Calculated properties

Calculations on Mn5As (space group Cmmm) with MACE-MPA-0 (machine-learned potential) (remark: without LO-TO splitting) yield a highest optical phonon frequency at Γ of 209 cm⁻¹.

Calculations on TiSiCSn (space group R3m) with PET-OMat-S (machine-learned potential) (remark: without LO-TO splitting) yield a highest optical phonon frequency at Γ of 825 cm⁻¹.

Calculations on Li2SiSSe2 (space group Cmc21) with hybrid DFT (HSE06) (remark: without LO-TO splitting) yield a highest optical phonon frequency at Γ of 486 cm⁻¹.

With r2SCAN+D3(BJ), we obtain for CaSnO3 (space group Pnma) (remark: without LO-TO splitting) a highest optical phonon frequency at Γ of 735 cm⁻¹.

With DFT (r2SCAN), we obtain for Sr2ZnO2Cl2 (space group I4/mmm) (remark: without LO-TO splitting) a highest optical phonon frequency at Γ of 501 cm⁻¹.

With hybrid DFT (HSE06), we obtain for VCu (space group Pm-3m) (remark: without LO-TO splitting) a highest optical phonon frequency at Γ of 214 cm⁻¹.

Calculations on ScCd3AlO6 (space group R3m) (cell parameters taken from ScZn3AlO6) with DFT (r2SCAN) (remark: without LO-TO splitting) yield a highest optical phonon frequency at Γ of 940 cm⁻¹.

Calculations on MgZn4SeTe4 (space group Imm2) with DFT-PBEsol (remark: without LO-TO splitting) yield a highest optical phonon frequency at Γ of 302 cm⁻¹.

With DFT (r2SCAN), we obtain for Be2CdZn3Te6 (space group P3m1) (remark: without LO-TO splitting) a highest optical phonon frequency at Γ of 479 cm⁻¹.

With DFT (r2SCAN), we obtain for Ta5Ru (space group C2/m) (+1.5% uniaxial strain along [010]) (remark: without LO-TO splitting) a highest optical phonon frequency at Γ of 206 cm⁻¹.

With r2SCAN+D3(BJ), we obtain for SiO2 (space group I-42d) (+3% uniaxial strain along [110]) (remark: without LO-TO splitting) a highest optical phonon frequency at Γ of 1132 cm⁻¹. Experiment gives unstrained SiO2 (P42/mnm) a highest zone-centre phonon of 966.2 cm⁻¹ (Raman).

With DFT (r2SCAN), we obtain for KLaF4 (space group P4/mmm) (remark: without LO-TO splitting) a highest optical phonon frequency at Γ of 371 cm⁻¹.